juangodoyite Na2Cu(CO3)2: calculated and measured properties

### Density
| source | value | notes |
|---|---|---|
| r²SCAN+U | 3.01 g/cm³ | calculated |
| r²SCAN+rVV10 | 3.08 g/cm³ | calculated |
| r2SCAN | 3.01 g/cm³ | calculated |
| experiment | 2.984 g/cm³ | juangodoyite, powder, calculated from X-ray cell |

### Volume
| source | value | notes |
|---|---|---|
| r²SCAN+rVV10 | 11.27 Å³/atom | calculated |
| r²SCAN+U | 11.52 Å³/atom | calculated |
| r2SCAN | 11.51 Å³/atom | calculated |
| experiment | 11.61 Å³/atom | diffraction |
| experiment | 11.52 Å³/atom | 120 K, diffraction |